HSE06 predicts that TiZr3S5Se3 in P3m1 has a calculated bandgap of 0.7 eV.
GGA-PBEsol predicts that Hf3TiRh4Sb4 in #215 has a calculated bandgap of 1.0 eV.
DD-RSH-CAM gives orthorhombic perovskite LaGaO3 (+3% shear strain between [001] and [010]) a calculated bandgap of 6.7 eV. As measured, unstrained LaGaO3 (Pnma) has a band gap of 4.4 eV.
r2SCAN+SOC predicts that YRhPt in #74 (on the lattice of LaRhPt) has a calculated bandgap of 0.0 eV.
HSE06 predicts that GaBiO4 in #65 (+4.5% shear strain between [100] and [001]) has a calculated bandgap of 1.1 eV.
HSE06 predicts that Pb3Sn2SeTe4 in #166 (+0.8% biaxial strain in the (11-20) plane) has a calculated bandgap of 0.6 eV.
PBEsol+DMFT gives Nb2MoCo in #123 (+2.4% uniaxial strain along [001]) a calculated bandgap of 0.0 eV.
LDA gives GeO2 in Pna21 (+0.5% uniaxial strain along [100]) a calculated bandgap of 3.9 eV. In experiments on unstrained GeO2 (amorphous), the optical gap is 5.63 eV.
HSEsol predicts that HfNi2Ga in Fm-3m has a calculated bandgap of 0.0 eV.
mTASK predicts that K2LaBiTe4 in #10 has a calculated bandgap of 2.6 eV.
HSE06 predicts that InAl2P3 in #44 (+1.2% biaxial strain in the (001) plane) has a calculated bandgap of 2.2 eV.
TPSSh gives zircon-type ZrSiO4 (+1% biaxial strain in the (110) plane) a calculated bandgap of 5.8 eV. When unstrained ZrSiO4 (body-centred tetragonal, I41/amd) is measured, the band gap is 6.5 eV (approximate experimental value).
GW (G0W0@HSE06) predicts that LT-TiPtGe has a calculated bandgap of 1.5 eV.
GGA-PBEsol gives BeGeN2 in I-42d (+1.6% biaxial strain in the (100) plane, other dimensions held) a calculated bandgap of 3.0 eV. When unstrained BeGeN2 (Pmc21) is measured, the band gap is 4.9 eV (powder, diffuse reflectance).
HSE06 predicts that wurtzite-stannite MgCu2SiSe4 has a calculated bandgap of 2.1 eV.
HSE06 predicts that L12 NbIr3 (+1.5% biaxial strain in the (001) plane) has a calculated bandgap of 0.0 eV.